Calculated properties

We ran r²SCAN+D4 on dhcp Al and found that its near-Fermi-level density of states (DOS, window half-width ≈ 0.4 eV) is 0.332 states/eV per atom.

We ran DFT (PBE) on ZrTiO4 (100) [Pmn21] (film thickness 5.9 Å) and found that its calculated E_gap is 4.00 eV. Experiment gives bulk ZrTiO4 (alloy, Pbcn) a band gap of 3.65 eV (diffuse reflectance at room temperature).